Task: estimate the GGA-PBE result for SiGe (C2/m) (+1.5% biaxial strain in the (100) plane, other dimensions held) (remark: doubtful).
Answer: electron effective mass m* 0.10 m_e

Task: estimate the LDA result for tetrataenite (NiFe).
Answer: average DOS within approximately ±0.2 eV of the Fermi level 0.593 states/eV per atom, avg. Fermi velocity v_F 4.783 10⁵ m/s, spin polarization ratio near the Fermi energy -37.79 % and highest spin moment of any atom 2.644 μ_B
When NiFe (alloy, Fm-3m) is measured, the ordered moment is 2.6 μB (for Fe, neutron diffuse scattering).